Computed values

Q: What does PET-OMat-S (machine-learned potential) give for Sc3GaN4 (scandium gallium nitride) (C2/c)?
A: The volume is 11.2 A^3/atom.

Q: What does PBE give for IrCu2 (P-3m1) (-1.5% biaxial strain in the (0001) plane) (remark: without LO-TO splitting)?
A: The ω_max(Γ) is 237 cm-1.

Q: What does HSE06@PBE give for Li2SrTaNbO7 (I4mm)?
A: The calculated band-gap energy is 3.57 eV.

Q: What does optB88-vdW give for TaNbN2 (tantalum niobium nitride) (Pmmn) (P = 10 GPa)?
A: The N(E) within ~0.2 eV of EF is 0.411 states/eV per atom.

Q: What does MACE-MPA-0 (machine-learned potential) give for InAlN2 (indium aluminum nitride) (P3m1) (+1.5% [0001] uniaxial strain, lateral dimensions fixed)?
A: The strain energy per atom is 3.080 meV per atom and the longitudinal stress in uniaxial tension (+) or compression (−) is 4.945 GPa.

Q: What does PBE give for BiMn2ScO6 (R3) (-1.6% biaxial strain in the (0001) plane)?
A: The direction-averaged in-plane stress σip (positive for tension) is -4.654 GPa.

Q: What does SCAN give for Zn3SSe2 (Imm2)?
A: The direction-averaged hole mass mh (harmonic mean) is 0.311 m0.

Q: What does r2SCAN give for Ge3S2Se (P-3m1) (remark: doubtful: it includes the strain energy of another functional's geometry)?
A: The enthalpy of formation is -0.14 eV per atom.

Q: What does PBE give for a 2D sheet of SnZr2TeS2Se3?
A: The calculated band-gap energy is 0.00 eV.

Task: estimate the PBEsol result for Pb2HfTiO6 (lead hafnium titanium oxide) (P4/mmm).
Answer: elastic stiffness coefficient c13 107.9 GPa, elastic stiffness coefficient c33 335.1 GPa and elastic stiffness coefficient c44 83.87 GPa

Q: What does PBE give for Cu2InAlO4 (copper indium aluminum oxide) (Imm2) (-1% (100) biaxial strain)?
A: The lattice parameter a is 3.127 Å, the b-axis length is 22.79 Å, the unit-cell edge length c is 5.428 Å, the crystallographic density Dx is 5.716 g/cm³, the average nearest-neighbor distance is 1.895 Å and the shortest Al–X distance (X in the first shell) is 1.898 Å.

Task: estimate the rev-vdW-DF2 result for Mo2SeTe3 (P-6m2) (-1% (0001) biaxial strain).
Answer: calculated band-gap energy 0.38 eV

Q: What does rev-vdW-DF2 give for Cs2SiF6 (Fm-3m) (in the Tl2SiF6 lattice)?
A: The electron effective mass is 0.49 m0.

Task: estimate the PET-MAD-S 1.6 (machine-learned potential) result for BAl6PAs6 (Imm2).
Answer: lowest optical-branch frequency at the BZ center (negative for an imaginary mode) 60.04 cm-1

Q: What does PBEsol give for KGeI2Br (P4/mmm)?
A: The crystallographic density Dx is 4.051 g/cm³, the average nearest-neighbor distance is 3.036 Å, the lattice parameter a is 5.817 Å, the unit-cell edge length c is 5.396 Å and the average Ge-site bond length (6 nearest neighbors) is 2.838 Å.

Q: What does PBEsol give for SnGeSe4 (P2_1/c) (+0.8% uniaxial deformation along [010])?
A: The strain energy per atom is 0.111 meV per atom and the longitudinal stress in uniaxial tension (+) or compression (−) is 0.138 GPa.

Q: What does PBE give for the Pd-Fe compound PdFe2 (Fmmm)?
A: The N(E) within ~0.2 eV of EF is 0.879 states/eV per atom, the mean Fermi speed is 3.322 10⁵ m/s, the spin polarization ratio near the Fermi energy is -62.58 % and the largest single-site spin moment (m_max) is 2.790 μB.

Q: What does HSE06@PBE give for high quartz (SiO2)?
A: The calculated band-gap energy is 7.38 eV.
In the lab, SiO2 (phase not stated) shows a band gap of 9.0 eV (300 K).

Q: What does PBE+D3(BJ) give for Sb2Sr2CaZn2O8 (I4/mmm)?
A: The N(E) within ~0.4 eV of EF is 0.126 states/eV per atom.

Task: estimate the HSE06@PBE result for Ge4Si (C2/m) (+0.8% (100) biaxial strain).
Answer: calculated Eg^dir 0.653 eV
In experiments on Si0.2Ge0.8 (hexagonal (lonsdaleite, 2H) random alloy, P63/mmc), the band gap is 0.57 eV (nanostructure, 4 K, photoluminescence).

Task: estimate the LDA result for FeCrSiGe (P21).
Answer: N(E) within ~0.2 eV of EF 0.830 states/eV per atom, spin polarization ratio near the Fermi energy -24.65 % and largest single-site spin moment (m_max) 0.861 μB

Q: What does GW (G0W0@PBE) give for ε-FeSi (P213) (remark: doubtful: the step to a band edge, which was taken from another method's bands, may not hold here)?
A: The calculated band-gap energy is 0.21 eV.
Experimentally, it has a band gap of 0.06 eV (B20, approximate value).

Task: estimate the PBE result for VCr2O6 (Cmmm) (remark: doubtful: it includes the strain energy of another functional's geometry).
Answer: ΔE vs. P42/mnm order 1.727 meV per atom

Q: What does PBE+D3(BJ) give for Ga2SeS (P3m1) (+1% uniaxial deformation along [1-100])?
A: The electron effective mass is 0.17 m0.